Calculated properties

Calculations on Pd (at a pressure of 6 GPa) with r2SCAN+SOC yield a D(E) averaged from about 0.2 eV below to about 0.2 eV above EF of 1.955 states/eV per atom and an average vF of 2.983 10⁵ m/s.
Calculations on SiO2 (C2) with PBEsol yield a cell volume per atom of 17.2 Å³ per atom. As measured, SiO2 (P3221) has a volume of 12.56 Å³/atom (diffraction).
Calculations on NbAs (P-6m2) with PBE yield a D(E) averaged from about 0.2 eV below to about 0.2 eV above EF of 0.195 states/eV per atom.
With PBEsol, we obtain for ordered Mg0.75Zn0.25Se (P3m1) (constrained to the Cd3ZnSe4 lattice) a calculated minimum direct band gap of 1.653 eV.
Calculations on Pb2HfTiO6 (P4/mmm) with PBEsol yield a density of 9.373 g/cm³, an average nearest-neighbour interatomic distance of 2.137 Å, a length of lattice vector a of 4.041 Å, a cell parameter along the c axis of 7.992 Å and an average of the 6 shortest interatomic distances from the Hf site of 2.043 Å.
Calculations on GaPO4 (I-4) with PBE yield a ΔE relative to C2221 of -6.40 meV/atom.
Calculations on Pt (Fm-3m) with GFN1-xTB (tight binding) yield a cell volume per atom of 17.3 Å³ per atom. In experiments on it, the volume is 15.08 Å³/atom (diffraction).
Calculations on Y2Ru3Ni (R-3m) (+3% biaxial strain parallel to (11-20), zero out-of-plane strain) with PBEsol yield a D(E) averaged from about 0.2 eV below to about 0.2 eV above EF of 0.814 states/eV per atom, an E(ε) − E(0) of 30.43 meV/atom and an average of the two in-plane principal stresses (tension taken as positive) of 9.337 GPa.